Calculated properties

1. Y2AlBN4 [Cm]: PBE mean electron mass 0.36 electron masses
2. BaLaGaO4 [I4mm], -1.5% uniaxial strain along [001]: PBE volume 15 Å³ per atom [experimental value: unstrained BaLaGaO4 (P212121): volume 15.42 Å³/atom (diffraction)]
3. HfW2TiSi4 (hafnium tungsten titanium silicide) [#6], +1% (001) biaxial strain: PBE density of states within about 0.2 eV of the Fermi level 0.315 states/eV per atom
4. fluorite-type Al2Cu [Fm-3m]: PBEsol+SOC density of states within about 0.2 eV of the Fermi level 0.275 states/eV per atom, mean Fermi velocity 11.48 10⁵ m/s